First-principles data

Crystal, Space group, System, Method, Remark, Result, measured
monoclinic Ti3PtAl4, #6, -, LDA, -, electronic DOS in a window of about ±0.2 eV centered on the Fermi energy 0.681 states/eV per atom, -
orthorhombic TiZr2O6, #71, -, LDA, doubtful, me* 2.10 mₑ, -
GeGa2Te4, R-3m, +1.6% biaxial strain in the (0001) plane, LDA, -, electronic DOS in a window of about ±0.2 eV centered on the Fermi energy 0.416 states/eV per atom; average in-plane stress (tensile positive) 1.169 GPa, -
rutile-type ruthenium(IV) oxide, -, P = 3 GPa, GFN1-xTB (tight binding), -, volume per atom 10 Å³/atom, RuO2 (P42/mnm) at ambient pressure: volume 10.45 Å³/atom (diffraction)
orthorhombic TiSi2O6, #21, -, PET-MAD-S 1.6 (machine-learned potential), -, volume per atom 16 Å³/atom, -
SnGeSe2, -, "2D sheet, biaxially strained in plane by +4%", PBE, -, me* 0.24 mₑ, -
trigonal Ta2CN, #156, -, rev-vdW-DF2, -, calculated Eg 0.0 eV, -
rhombohedral SnSiO4, #166, -, rigid-ion Morse (force field), -, elastic tensor component C44 17.21 GPa; Poisson's ratio νH in the Hill approximation 0.393; isotropic aggregate VP 7.020 km s⁻¹; transverse elastic wave velocity in the polycrystal 2.950 km s⁻¹; Debye temperature ΘD from the average sound velocity 351.7 K, -